Simulation summary

Compound	Symmetry	Theory	Calculated E$_{gap}$ [eV]	expt.
ordered Mg$_{0.5}$Hg$_{0.25}$Cd$_{0.25}$Se	I$\bar{4}$2m	DD-r²SCANH with spin-orbit coupling	2.3	-
Ba$_{24}$Nb$_{15}$O$_{64}$Se	R3m	DFT-HSE06	2.4	-
NbON	I41md	G0W0 with spin-orbit coupling	2.0	NbON (P21/c): band gap = 2.1 eV (film)
AlTl$_7$Sb$_8$	F$\bar{4}$3m	DFT-HSE06	0.0	-
PbLa$_2$Te	R$\bar{3}$m	DFT-HSE06	0.0	-
GaSiO$_3$	I4$_1$/a	DFT-HSE06	4.4	-
wolframite-type scandium niobate	-	DD-RSH-CAM with spin-orbit coupling	6.2	band gap = 4.8 eV (monoclinic wolframite-type, powder, UV-vis diffuse reflectance)
TaBi$_{11}$Sr$_8$O$_{38}$	P2	r²SCANh	1.6	-
apatite-type barium chlorophosphate	-	DFT-HSE06	6.8	-
Ti2MoIr	Fm-3m	r²SCAN+rVV10	0.0	-
BaAs$_2$	Pc	HSE06 with spin-orbit coupling	0.9	-
YTa(PO4)2(SeO4)	Cc	DFT-HSE06	4.5	-
Al$_{27}$P$_{26}$N	F$\bar{4}$3m	B3LYP	2.7	-
Hg2GeSiAs4	I-4	DFT-HSE06	0.1	-
2H delafossite silver aluminate	-	G0W0 with spin-orbit coupling	2.9	AgAlO2 (Pna21): optical gap = 2.95 eV (at an unstated temperature, on a powder)
AgCu$_4$Y	F$\bar{4}$3m	DFT-r2SCAN	0.0	-
In$_8$Se	I4/mmm	DFT-HSE06	0.0	-
GaScO$_3$	P6$_3$cm	DD-r²SCANH with spin-orbit coupling	6.0	-
Ga$_2$Cu$_2$Y	I4/mmm	DFT-r2SCAN	0.0	-
In$_8$FeCd$_7$Cs$_8$F$_{48}$	Cm	DFT-r2SCAN	0.0	-
IrZrAs	Pnma	DFT-HSE06	0.0	-
Sn$_4$ZrO$_{10}$	P$\bar{1}$	DD-r²SCANH with spin-orbit coupling	4.8	-
WGa$_7$Cu$_8$O$_{16}$	P1	DFT-HSE06	0.0	-
hexagonal MnNiGe	P63/mmc	DFT-r2SCAN	0.0	-